InGeTe<sub>3</sub> [P-31m, #162] by r2SCAN+rVV10 → calculated density 5.94 g/cm3, formation energy with respect to competing phases -25 meV per atom, cohesive energy 3.11 eV atom⁻¹
GaInCuAgTe<sub>4</sub> [I-4, #82], temperature: 300, grain: 50, mass of: Cu, mass: 107.9 by Boltzmann equation in r2SCAN, with Cu's mass set to 107.9 → orientationally averaged lattice thermal conductivity κ<sub>lat</sub> with boundary scattering in 50 nm grains and the mass of one element changed (r²SCAN-BTE, T = 300 K) 1.15 W/m·K
AlZnBS<sub>4</sub> [I-4, #82] by phonons at Γ and the response to a field (r2SCAN) → ε<sub>static</sub> as supplied to AMSET 7.7, ħω_po 43 meV
In<sub>2</sub>Tm<sub>13</sub> [P-1, #2] by r2SCAN+rVV10 → B<sub>0</sub> 49 GPa
Zn<sub>2</sub>SrN<sub>2</sub> [P-3m1, #164] by phonons at Γ and the response to a field (r2SCAN) → ε<sub>static</sub> as supplied to AMSET 20.5, ħω_po 61 meV
NbZr<sub>2</sub>Si<sub>2</sub> [P4/mbm, #127], spin-orbit: if heavy by phonons alone in r2SCAN, at 300 K → phonon-limited electrical resistivity at 300 K (r2SCAN, including any spin-orbit correction) 14.49 μΩ cm, r2SCAN electron mean free path at 300 K, including any spin-orbit correction 13.9 nm
α-Bi<sub>2</sub>Te<sub>3</sub> by MPB, on r2SCAN+rVV10 with the gap of HSE06 (remark: the shortest wavelength that was tried) → short-wavelength limit of anomalous group-velocity dispersion in a waveguide 1610 nm
ZrHfN [Pmn2<sub>1</sub>, #31] by r²SCAN → modulus of rigidity (G) 105 GPa, modulus of elasticity 266 GPa
AlLa<sub>3</sub>O [Pm-3m, #221] by r²SCAN → net magnetic moment μ 0.00 μ_B/atom
3R-MoS<sub>2</sub> [R3m, #160] by r2SCAN+rVV10 → B<sub>0</sub> 58 GPa; vs lab value: bulk modulus 49 GPa (3-layer polytype, powder, 300 K, synchrotron X-ray diffraction)
Hg<sub>3</sub>SeS<sub>2</sub> [Fdd2, #43] by r2SCAN+rVV10 → net magnetic moment μ 0.00 μ_B/atom
Y<sub>2</sub>EuO<sub>4</sub> [Fd-3m, #227] by Boltzmann equation in r2SCAN (remark: without scattering by spins) → max/min LTC anisotropy at 300 K (DFT-r2SCAN + BTE) 1.00, lowest directional κ<sub>L</sub> at 300 K (r2SCAN, phonon BTE) 14.53 W/m·K, average κ<sub>L</sub> at 300 K (BTE, r2SCAN) 14.53 W/m·K, isotropically averaged lattice contribution to the thermal conductivity for a crystallite size of 20 nm at 300 K (DFT, r2SCAN) 4.01 W/m·K
In6Se7 [P21/m], (101) surface by r2SCAN+rVV10 → E<sub>surf</sub> 0.42 J m-2
(1-11) BiNiO<sub>5</sub>As surface [P-1, #2] by r²SCAN → E<sub>surf</sub> 0.66 J m-2
CaMgBi [P4/nmm] by r2SCAN+rVV10 → ratio of the second-largest to the largest principal plasma energy 1, solar absorption efficiency of a flat surface 59 %, T<sub>vis</sub> (daylight, 10 nm thick film) 45 %, plasmonic FOM (−Re ε/Im ε) at 633 nm 0.00, R at 633 nm 33 %, reflectivity difference ΔR between polarisations at λ = 633 nm 1 points
BiClF<sub>2</sub> [Cmcm, #63] by r2SCAN+rVV10 → calculated density 6.91 g/cm3, formation energy with respect to competing phases 14 meV per atom, cohesive energy 3.58 eV atom⁻¹
crednerite (MnCuO<sub>2</sub>) by r2SCAN+U (remark: without scattering by spins) → r2SCAN+U phonon thermal conductivity in the a direction at 300 K from Boltzmann transport theory 10.46 W/m·K, lattice contribution to the thermal conductivity along b at 300 K (Peierls–Boltzmann equation, r2SCAN with a Hubbard U correction) 29.48 W/m·K, lattice thermal conductivity along the c axis at 300 K (BTE, r2SCAN+U) 30.52 W/m·K, largest eigenvalue of κ<sub>lat</sub> (r2SCAN+U, phonon BTE, T = 300 K) 31.20 W/m·K, directionally averaged isotopically pure lattice thermal conductivity κ<sub>lat</sub> at 300 K from the Boltzmann transport equation with r²SCAN+U 23.89 W/m·K
Na3Cd2In9 [Immm], (130) surface by r2SCAN+rVV10 → E<sub>surf</sub> 0.64 J m-2
Cu<sub>2</sub>CaS<sub>2</sub> [P-3m1, #164] by an optimally tuned hybrid (PBE-based) → tuned fraction of short-range exact exchange 25.7 %, second central moment of the Wannier function used in the tuning procedure 2.46 Å²
NiAs-type ScTe [P6<sub>3</sub>/mmc, #194], wavelength: 633, thickness: 10 by r2SCAN, from the optical spectrum → free-carrier plasma energy 3.13 eV
Ni<sub>8</sub>GeSi<sub>7</sub> [P-1, #2] by r²SCAN → V/N 12.1 Å^3/atom
SnZnAg<sub>2</sub>Te<sub>3</sub>Se [Cm, #8], wavelength: 633, thickness: 10 by GGA-PBEsol (remark: only rough, in a semimetal) → ratio of the second-largest to the largest principal plasma energy 0.66
MnCoB [Fmmm] by r²SCAN → net magnetic moment μ 0.63 μ_B/atom
Mo<sub>2</sub>Mg<sub>4</sub>O<sub>9</sub> [P-3c1, #165] by HSE06, of the electrons alone, at long wavelengths → RI 2.125, refractive index anisotropy (Δn) 0.291
Au<sub>4</sub>La<sub>3</sub>Ca<sub>3</sub> [Amm2, #38] by r²SCAN → net magnetic moment μ 0.00 μ_B/atom
Ni<sub>2</sub>Mg<sub>2</sub>Ge [C2/c, #15] by r²SCAN → net magnetic moment μ 0.00 μ_B/atom
Ni<sub>3</sub>Tl<sub>2</sub>F<sub>8</sub> [C2/m, #12] by r2SCAN+U (remark: the magnetic order is undecided) → largest atomic magnetic moment 1.74 Bohr magnetons, saturation magnetization 0.34 T, energetic preference for ferromagnetism over the lowest-lying alternative ordering 0.0 meV per magnetic atom
CdMg<sub>2</sub>Se<sub>3</sub> [Cc, #9], bands: hse06, direction: fastest, kelvin: 300, field: 100, length: 50, height: 0.8 by ensemble Monte Carlo (on r2SCAN's valleys corrected by HSE06, with an input set by hand) (remark: with an input chosen by hand) → peak drift velocity v<sub>p</sub> of electrons 1.63 10⁷ cm/s, applied field needed to bring electrons to 90% of their highest drift velocity 47 kV/cm, field E<sub>p</sub> at the maximum of the electron velocity-field characteristic 61 kV/cm, electron drift velocity reduction from E<sub>peak</sub> to 2E_peak 38 %, v<sub>drift</sub> (electrons, F = 100 kV/cm) 1.21 10⁷ cm/s, average carrier energy for electrons under a 100 kV/cm applied field 0.586 eV
Zn<sub>2</sub>Zr<sub>4</sub>O [C2/m, #12] by r²SCAN → 300 K resistivity of 8-nm-wide square nanowires from r2SCAN, corrected for spin-orbit interaction where applicable 54.6 μΩ cm, electron transport relaxation time τ<sub>tr</sub> at 300 K (Drude model, r2SCAN, incl. any SOC correction) 4.4 fs, Ziman resistivity ρ<sub>e</sub>-ph at T = 77 K (r²SCAN plus SOC correction, if any) 14.38 μΩ cm, plasma frequency ω<sub>p</sub> (r²SCAN, with any spin-orbit correction) 3.64 eV, r2SCAN phonon-limited temperature coefficient of resistivity α at 300 K with any correction for spin-orbit coupling 0.360 % per K, resistivity along the most resistive direction divided by that along the least resistive (r²SCAN, any spin-orbit correction included) 3.25
(111) CdAg<sub>2</sub>SiTeSe<sub>3</sub> surface [Cm, #8] by r2SCAN+rVV10 → E<sub>surf</sub> 0.42 J m-2
Sc<sub>8</sub>CdS<sub>4</sub> [I4/m, #87] by r²SCAN → V/N 20.7 Å^3/atom
Co<sub>4</sub>TaSc<sub>3</sub> [P4/mmm, #123] by r²SCAN (remark: the magnetic order is undecided) → net magnetic moment μ 0.28 μ_B/atom